Computed values

SevenNet-l3i5 (machine-learned potential) run on CaY6Ag [P-6m2, no. 187] finished: energy of formation = 0.11 eV per atom
ADP (force field) run on hcp Nb [P63/mmc] (remark: doubtful: it relaxed to a cell whose proportions differ from the given one's by over 8%; without LO-TO splitting) finished: top optical phonon = 235 cm⁻¹
PBE run on TiAs [P63/mmc] finished: volume = 17.5 Å³ per atom
PBE run on NaSnFBr2 [P4/mmm, no. 123] finished: energy of formation = -1.44 eV per atom
PET-OMAD-S (machine-learned potential) run on KInBr2 [P-3m1, no. 164] (remark: without LO-TO splitting) finished: top optical phonon = 128 cm⁻¹
SevenNet-0 (machine-learned potential) run on Pt2BeAg [Fm-3m] finished: volume = 14.8 Å³ per atom
PBE run on HgS [Cmc21, no. 36] finished: volume = 27.0 Å³ per atom [experimental value: HgS (F-43m): volume 25.05 Å³/atom (diffraction)]
optB88-vdW run on In7P3Sb4 [Imm2, no. 44] finished: computed band gap = 0.00 eV
HSEsol run on Rb2MnF6 [Fm-3m] finished: net moment = 0.33 μB per atom
LDA run on TiC [Fm-3m, no. 225], cell parameters taken from VC finished: bulk modulus = 456 GPa [experimental value: unstrained TiC (cubic, Fm-3m): bulk modulus 242 GPa (polycrystal, 293 K)]
vdW-DF-cx run on cubic CsNbO3 finished: volume = 13.9 Å³ per atom [experimental value: CsNbO3 (P21/c): volume 18.67 Å³/atom (diffraction)]
PBEsol run on In3GaTe2Se2, sheet, -1% uniaxial strain in its plane, at right angles to a shortest lattice vector finished: mean electron mass = 0.19 electron masses